LaCoGe (P4/nmm): theory against experiment

### Lattice constant a
| source | value | notes |
|---|---|---|
| measured | 4.194 Å | diffraction |
| DFT (r2SCAN) | 4.337 Å | calculated |
| DFT (PBEsol) | 4.124 Å | calculated |

### Volume
| source | value | notes |
|---|---|---|
| measured | 20.60 Å³/atom | diffraction |
| DFT (r2SCAN) | 21.13 Å³/atom | calculated |
| r2SCAN+rVV10 | 20.57 Å³/atom | calculated |
| DFT (PBEsol) | 19.83 Å³/atom | calculated |
| revTPSS | 20.02 Å³/atom | calculated |
| DFT (PBE) | 20.85 Å³/atom | calculated |
| rVV10 | 21.09 Å³/atom | calculated |
| MACE-MPA-0 (machine-learned potential) | 20.88 Å³/atom | calculated |
| SevenNet-l3i5 (machine-learned potential) | 20.78 Å³/atom | calculated |
| DFT (LDA) | 19.21 Å³/atom | calculated |

### Lattice constant c
| source | value | notes |
|---|---|---|
| measured | 7.028 Å | diffraction |
| DFT (r2SCAN) | 6.737 Å | calculated |
| DFT (PBEsol) | 6.989 Å | calculated |